DFT results

Within DFT-r2SCAN, rhombohedral MgGeN2 (R-3m) (uniaxially strained by +0.5% along [11-20]) is found to have a calculated smallest direct gap of 3.422 eV. Experimentally, MgGeN2 (Pna21) has a band gap of 4.28 eV (film, optical transmittance).

Within DFT-HSE06, cubic CsK2As (Fm-3m) is found to have a calculated smallest direct gap of 1.556 eV.

Within DFT-HSE06, fluorite-type SnO2 (Fm-3m) is found to have a calculated smallest direct gap of 3.329 eV and an energy relative to the Pnma structure of 125.0 meV/atom. When SnO2 (tetragonal, P42/mnm) is measured, the band gap is 3.6 eV.

Within DFT (LDA), orthorhombic Sn3SiO8 (Cmmm) is found to have a calculated smallest direct gap of 1.496 eV.